Simulation summary

Compound & Symmetry & experiment & Theory & Theoretical band-gap energy [eV] \\
\hline
Cu2B2SeS3 & C2 & - & HSE06 & 2.6 \\
Te & I422 & Te (trigonal): band gap = 0.33 eV (300 K, direct) & r2SCAN+rVV10 & 1.0 \\
Li2Ni3Zn4 & P-3m1 & - & PBEsol & 0.0 \\
rhombohedral PN$_{5}$S$_{3}$F$_{2}$ & #160 & - & HSE06 & 3.6 \\
cubic ordered In$_{0.75}$Al$_{0.25}$P & #215 & In0.75Al0.25P (alloy, P63mc): band gap = 2.05 eV (nanostructure, 300 K, cathodoluminescence) & HSE06 & 2.0 \\
orthorhombic NbAu & #67 & - & r²SCAN & 0.0 \\
orthorhombic CaZn$_{2}$O$_{3}$ & #71 & - & HSE06 & 3.0 \\
orthorhombic Bi$_{2}$GeO$_{5}$ & #36 & Bi2GeO5 (orthorhombic, Cmc21): optical gap = 3.35 eV (powder, nanostructure, from absorption edge near 370 nm, nanosheet microflowers, UV-vis diffuse reflectance) & HSE06 & 3.8 \\
orthorhombic PbAl$_{2}$O$_{5}$ & #63 & - & HSE06 & 2.9 \\
rhombohedral Li$_{2}$Zn(CO$_{3}$)$_{2}$ & #148 & - & r2SCAN+rVV10 & 4.3 \\
cubic Na$_{2}$PtH$_{6}$ & #225 & - & HSE06 & 4.6 \\
monoclinic CaLaCrTiO$_{6}$ & #7 & - & HSE06 & 3.8 \\